r2SCAN+rVV10 gives Zr2BiNaO6 in R3, rhombohedral a computed smallest direct gap of 3.685 eV. HSE06@PBE gives SiGe2N4 in I-42d (-1% biaxial strain in the (001) plane) a computed smallest direct gap of 4.362 eV. HSE06@PBE gives In6P5As in Pmm2 a computed smallest direct gap of 0.836 eV. HSE06 predicts that MoW3O12 in Pmm2, orthorhombic (+0.8% (001) biaxial strain) has a computed smallest direct gap of 1.436 eV. LDA (VWN) gives ZnMgO2 in P3m1, trigonal a computed smallest direct gap of 1.749 eV. When ZnMgO2 (alloy, P63mc) is measured, the band gap is 4.5 eV (film). HSE06@PBE predicts that MoW3Se8 in Pmm2, orthorhombic (under uniaxial strain of -1.5% in the [010] direction) has a computed smallest direct gap of 1.464 eV. TASK predicts that Mg3CdO4 in Pm-3m (at 4.5 GPa) has a computed smallest direct gap of 5.380 eV. HSE06 gives PbLaPI2 in P-6m2, hexagonal a computed smallest direct gap of 0.617 eV. r2SCAN predicts that SnGe2SeTe2 in P3m1, trigonal has a computed smallest direct gap of 0.368 eV. HSE06@PBE gives GeSi2O6 in C2, monoclinic a computed smallest direct gap of 6.668 eV. PBE+D3 predicts that MgHgSeTe in Pmm2, orthorhombic has a computed smallest direct gap of 0.482 eV. HSE06 predicts that SnPb6S7 in R-3, rhombohedral (-3% strain along the [11-20] axis, no transverse cell relaxation) has a computed smallest direct gap of 0.381 eV. PBE0 predicts that Hg2SSe in P3m1, trigonal (remark: doubtful: the run may have ended in a false, metastable or unconverged electronic or spin state) has a computed smallest direct gap of 0.558 eV. PBE0@PBE predicts that LiBiO3 (lithium bismuthate) in R-3c, rhombohedral (keeping the LiNbO3 lattice) has a computed smallest direct gap of 3.031 eV. Experimentally, unstrained LiBiO3 (Pccn) has an optical gap of 1.7 eV (diffuse reflectance). rSCAN predicts that SiO2 (silica) in C222_1, orthorhombic (under biaxial strain of +2% in the (001) plane, other dimensions fixed) has a computed smallest direct gap of 6.252 eV. In the lab, unstrained SiO2 (P42/mnm) shows an optical gap of 8.75 eV (single crystal, 290 K, optical absorption threshold). PBE0@PBE gives CSn3O8 in R3m, rhombohedral a computed smallest direct gap of 2.909 eV.